Simulation summary

Experimentally, HfO2 (P21/c) has a smallest direct gap of 5.61 eV (monoclinic, powder, 300 K, diffuse reflectance). According to HSE06@PBE, monoclinic HfO₂ has a calculated minimum vertical band gap of 5.971 eV. According to PET-MAD-S 1.6 (machine-learned potential), Ba₂SrTi₃O₉ (space group Cmmm, #65) (at a pressure of 5 GPa) has a mean atomic volume of 12 Å^3/atom. Experimentally, unstrained MnPt3 (Cu3Au type, Pm-3m) has a saturation moment per atom of 1.01 μB (0 K, ordered state). At the PBE level, MnPt₃ (space group P4/mmm, #123) (in the MnZn₃ lattice) shows a net magnetic moment μ of 0.0 μ_B/atom. According to HSE06@PBE, Ga₄Al₃As₇ (space group Cm, #8) (+2.4% biaxial strain parallel to (100), zero out-of-plane strain) has a calculated VBM–CBM gap of 1.5 eV. In the lab, VSe (P63/mmc) shows a volume of 16.59 Å³/atom (diffraction). According to PBE, VSe (space group P63/mmc) (remark: not the ground state) has a mean atomic volume of 18 Å^3/atom. As measured, Ge (Fd-3m) has a shear modulus of 55 GPa (polycrystal, 298 K). As measured, Ge (cubic, Fd-3m) has a Young's modulus of 130.3 GPa (298 K). According to PBE, simple cubic Ge has a mean density of states in a window of roughly ±0.2 eV centred on EF of 0.481 states/eV per atom, an avg. Fermi velocity vF of 14.15 10⁵ m/s, a G_Hill of 23.79 GPa, a VRH-averaged elastic modulus E of 64.08 GPa, an elastic stiffness constant C11 of 149.4 GPa and an elastic stiffness constant C12 of 29.89 GPa. At the SevenNet-l3i5 (machine-learned potential) level, RbSbRu₂O₆ (space group P4/mmm, #123) shows a lowest zone-centre optic mode frequency (negative when imaginary) of -183.2 cm-1. According to GLLB-SC, a nanosheet of ZrSSe (+1.6% in-plane biaxial strain) has an electron effective mass m* of 0.50 m₀. At the r2SCAN level, AgInCr₄Se₈ (space group F-43m, #216) (biaxial ε∥ = -2.25%, (111) plane) shows a net magnetic moment μ of 0.9 μ_B/atom. According to PBEsol, NbFeCoSi (space group F-43m, #216) has a mean density of states in a window of roughly ±0.2 eV centred on EF of 0.317 states/eV per atom, an avg. Fermi velocity vF of 2.589 10⁵ m/s, a degree of spin polarisation around EF of 84.16 % and a largest local spin magnetic moment μ_spin of 1.090 Bohr magnetons. According to r2SCAN, hexagonal diamond Si (space group P6₃/mmc, #194) has an energy relative to the R-3 phase of -185.3 meV/atom. According to PBE+U, Rb₃Mn₂O₂F₇ (space group C2/c, #15) has a largest local spin magnetic moment μ_spin of 2.820 Bohr magnetons.